When hexagonal ZrTiN2 (space group P-6m2, no. 187) is calculated with GGA-PBEsol, the lattice parameter along the a axis is 3.048 Å and the c-axis lattice parameter is 5.255 Å. When the trigonal CsRbCl2(10-10) surface (space group P-3m1, no. 164) (16.0 Å thick film) is calculated with PW91 (remark: doubtful: it includes the strain energy of another functional's geometry), the surface energy per unit area is 0.2 J/m2. When rhombohedral PbSnSSe (space group R3m, no. 160) is calculated with r2SCAN meta-GGA (remark: doubtful: the gap is so narrow that the bands may be inverted), the directionally averaged hole effective mass (harmonic mean) is 0.104 m_0. We ran PBE0@PBE on the trigonal InAlSb2(11-20) surface (space group P3m1, no. 156) (8.9 Å thick film) and found that its ionisation energy is 5.5 eV. We ran r2SCAN meta-GGA on perovskite NaSbO3 (space group Pnma, no. 62) and found that its lattice parameter along the a axis is 5.462 Å, its b is 7.672 Å, its c-axis lattice parameter is 5.383 Å, its ρ is 5.675 g/cm³, its mean nearest-neighbour (NN) spacing is 2.041 Å and its minimum nearest-neighbour distance is 1.978 Å. In experiments on NaSbO3 (Pnma), a = 5.438, b = 7.662, c = 5.382 Å (diffraction, on the paper's own axes). In experiments on NaSbO3 (brizziite, R-3), the density is 4.82 g/cm³ (specific gravity). We ran rev-vdW-DF2 on triclinic TlInAl2Br8 (space group P-1, no. 2) and found that its average volume per atom is 30 Å³/atom. When the wurtzite CdS(10-10) surface (14.5 Å thick film) is calculated with GGA-PBE, the mean nearest-neighbour (NN) spacing is 2.518 Å, the film thickness measured between the outermost atomic centers is 12.49 Å and the minimum nearest-neighbour distance is 2.431 Å. When the hexagonal Li2MgPb(0001) surface (space group P63/mmc, no. 194) (4.3 Å thick film) is calculated with RPBE, the ionisation energy is 2.8 eV. We ran PBE0@PBE on chalcopyrite LiInTe2 and found that its calculated width of the largest electronic gap close to EF is 2.790 eV and its calculated energy gap between occupied and unoccupied states is 2.790 eV. As measured, it has a band gap of 1.5 eV (tetragonal, direct). When Sn4S6TeSe (space group R3m) is calculated with r2SCAN meta-GGA, the formation enthalpy is -0.4 eV/atom. We ran GGA-PBE on the (010) surface of Hf3CoPd2Ge3 (space group Amm2) (5.9 Å film) and found that its vacuum work function is 3.6 eV. We ran GGA-PBEsol on CaPbTi2O6 (space group Pmm2) and found that its formation enthalpy is -2.8 eV/atom. When orthorhombic PbBr2 (space group Pnma, no. 62) is calculated with rev-vdW-DF2, the lattice parameter along the a axis is 7.549 Å, the b is 4.470 Å, the c-axis lattice parameter is 12.97 Å, the ρ is 5.569 g/cm³, the mean nearest-neighbour (NN) spacing is 3.055 Å and the mean interlayer d-spacing is 6.486 Å. As measured, PbBr2 (orthorhombic, Pnma) has a density of 6.69 g/cm³ (298 K). We ran PBE+D3(BJ) on a freestanding sheet of hexagonal MoSeTe (space group P63mc, no. 186) (layer count 1) (remark: doubtful) and found that its electron affinity χ is 3.4 eV. When an O_i[0] center in cubic Mo6InAs (space group Pm-3, no. 200) (32-atom simulation cell) is calculated with GGA-PBEsol, the average DOS within approximately ±0.4 eV of the Fermi level is 0.568 states/eV per atom. When rhombohedral B2NP (space group R3m, no. 160) is calculated with GGA-PBEsol, the formation enthalpy is -0.4 eV/atom. When half-Heusler YPtSb is calculated with r2SCAN meta-GGA, the formation enthalpy is -1.4 eV/atom. When the delta1-MoN(11-20) surface (8.6 Å thick film) is calculated with r2SCAN meta-GGA, the average DOS within approximately ±0.2 eV of the Fermi level is 0.564 states/eV per atom. We ran PBE+D3(BJ) on the rhombohedral CdZnSSe(11-20) surface (space group R3m, no. 160) (12.0 Å thick film) and found that its electron affinity χ is 4.1 eV. When a N_O center in rhombohedral InCu3O2 (space group R-3m, no. 166) (substituted fraction x = 1/8) is calculated with GGA-PBEsol, the substitution energy is 2.4 eV. When orthorhombic CuAgO (space group Cmme, no. 67) is calculated with MACE-MPA-0 (machine-learned potential), the G_VRH is 3.98 GPa, the polycrystalline Young's modulus (Hill) is 11.72 GPa, the isotropic Poisson ratio (VRH) is 0.472, the vL (polycrystal) is 3.390 km s⁻¹, the shear sound speed (polycrystalline) is 0.778 km s⁻¹ and the θD^el is 105.5 K. We ran RPBE+D3 on orthorhombic CsKBa4As2Br4 (space group Imm2, no. 44) and found that its effective mass of electrons is 0.32 m_0. When Al substituting for Si in Ge3Si (space group P3m1) (1 in 9) is calculated with GGA-PBE, the calculated energy gap between occupied and unoccupied states is 0.000 eV. We ran r2SCAN meta-GGA on orthorhombic ScPb2NbO6 (space group Amm2, no. 38) (remark: doubtful: it includes the strain energy of another functional's geometry) and found that its formation enthalpy is -2.5 eV/atom.